As measured, Cu (Fm-3m) has a longitudinal speed of sound of 5 km/s (298 K), a transverse speed of sound of 2325 m/s (293 K) and a Debye temperature of 310 K (fcc, 298 K).
Task: estimate the DFT-PBE result for Cu (copper).
Answer: longitudinal speed of sound 4.87 km/s, transverse speed of sound 2.41 km/s and Debye temperature 346 K

Experimentally, BP (F-43m) has a volume of 11.68 Å³/atom (diffraction).
Task: estimate the r²SCANh result for c-boron monophosphide.
Answer: volume 11.6 Å³/atom

Experimentally, ScNi2 (Fd-3m) has a volume of 13.72 Å³/atom (diffraction).
Q: What does revTPSS give for C15 ScNi$_{2}$?
A: The volume is 13.2 Å³/atom.

As measured, GdAlO3 (Pnma) has a static permittivity of 18 (perovskite, ceramic, at microwave frequency).
Task: estimate the r²SCAN, with HSE06's ε∞ result for GdAlO3 perovskite (Pnma).
Answer: static permittivity 19.1

Measurements on Li2ZnSnSe4 (Pc) find a band gap of 2.0 eV (monoclinic).
Q: What does r²SCAN0 give for wurtz-kesterite Li$_{2}$ZnSnSe$_{4}$ (structure relaxed at the r²SCAN level)?
A: The calculated band gap is 3.48 eV.

As measured, NaCl (Fm-3m) has a shear modulus of 14.7 GPa (polycrystal, 98% dense), a Young's modulus of 38.96 GPa (single crystal), a Poisson's ratio of 0.256 (300 K, isotropic aggregate average, from elastic constants), a C11 of 48.7 GPa (cubic, single crystal, 298 K) and a C12 of 12.8 GPa (halite, single crystal, 298 K).
Task: estimate the rVV10 result for rock-salt NaCl (Fm-3m).
Answer: isotropic shear modulus 16.6 GPa, isotropic Young's modulus 41.7 GPa, isotropic Poisson's ratio 0.260, elastic constant C11 62.1 GPa, elastic constant C12 12.4 GPa and elastic constant C13 12.4 GPa

Experiment gives Tl2TeBr6 (P4/mnc) an optical gap of 2.06 eV (optical).
Q: What does PBE0 give for tetragonal Tl$_{2}$TeBr$_{6}$ (No. 128)?
A: The calculated least direct gap is 3.70 eV.

In the lab, TlAgTe2 (I-4m2) shows a formation enthalpy of -62.1 kJ/mol (298 K, EMF).
Q: What does PBE0 give for tetragonal TlAgTe$_{2}$ (No. 119)?
A: The energy of formation is -0.03 eV/atom.

Experiment gives PtSe2 (P-3m1) a = 3.724, c = 5.062 Å (trigonal, C6).
Q: What does RPBE give for PtSe2 (P-3m1) (remark: it relaxed far from the starting structure)?
A: The lattice constant a is 3.778 Å and the lattice constant c is 7.950 Å.

Q: What does DFT-r2SCAN give for V$_{2}$GeC MAX phase?
A: The energy of formation is -0.54 eV/atom.

Experiment gives Ge (Fd-3m) a highest zone-centre phonon of 300.7 cm⁻¹ (diamond, single crystal, 298 K, Raman scattering).
Q: What does r²SCAN+rVV10 give for Ge (germanium) (remark: without LO-TO splitting)?
A: The top optical phonon is 299 cm-1.

Task: estimate the DFT-r2SCAN result for chalcopyrite zinc tin diphosphide (No. 122) (remark: the highest polar mode's).
Answer: TO phonon at Γ 356 cm⁻¹

Q: What does revTPSS give for cubic RhAs$_{3}$ (rhodium triarsenide) (No. 204)?
A: The calculated band gap is 0.00 eV.

As measured, Mn2VAl (Fm-3m) has an ordered moment of 1.5 μB (for Mn, give or take 0.3, by neutron diffraction) and an ordered moment of 0.9 μB (for V, by neutron diffraction).
Task: estimate the vdW-DF2 result for L21 Mn$_{2}$VAl.
Answer: spin moment of Mn 1.38 μB and spin moment of V 0.73 μB

Task: estimate the PBE0 result for TbMnO3 (Pnma) (remark: of the electrons alone, at long wavelengths).
Answer: refractive index 2.18 and birefringence 0.0854

Experimentally, Na2SO3 (P-3) has a = 5.44, c = 6.13 Å (G3_2).
Q: What does BLYP give for trigonal Na$_{2}$SO$_{3}$ (disodium sulfite) (No. 147)?
A: The lattice constant a is 5.564 Å and the lattice constant c is 6.332 Å.

In experiments on PrH2 (Fm-3m), the volume is 13.99 Å³/atom (diffraction).
Task: estimate the PBE0 result for fluorite-type praseodymium dihydride.
Answer: volume 14.2 Å³/atom

Experiment gives LaFe4Sb12 (Im-3) a bulk modulus of 89 GPa (skutterudite, 298 K, 99% dense).
Q: What does r²SCAN+rVV10 give for cubic LaFe$_{4}$Sb$_{12}$ (No. 204)?
A: The bulk modulus is 79 GPa.

When MnF2 (P42/mnm) is measured, the band gap is 9.0 eV (rutile).
Task: estimate the LC-ωPBE result for rutile MnF2 (P42/mnm) (on the r2SCAN+U structure).
Answer: calculated least direct gap 10.40 eV

Task: estimate the optB88-vdW result for MnWO4 (P2/c, no. 13) (remark: in its own antiferromagnetic order).
Answer: net moment 0.00 μB/atom

Task: estimate the revTPSS result for rhombohedral VCl$_{3}$ (vanadium trichloride) (No. 148) (remark: it relaxed far from the starting structure).
Answer: spin moment of V 1.69 μB

Measurements on NiNb2O6 (Pbcn) find a band gap of 2.2 eV (columbite-type orthorhombic).
Q: What does HLE17 give for columbite-type nickel(II) niobate (DFT+U geometry obtained with the r2SCAN functional)?
A: The calculated band gap is 2.39 eV.

Experimentally, Fe3O4 (Fd-3m) has a = 8.39 Å.
Task: estimate the r²SCANh result for magnetite (Fe3O4) (Fd-3m).
Answer: lattice constant a 8.381 Å

In experiments on AlN (P63mc), the volume is 10.43 Å³/atom (diffraction).
Task: estimate the PBE0 result for AlN (aluminium nitride).
Answer: volume 10.4 Å³/atom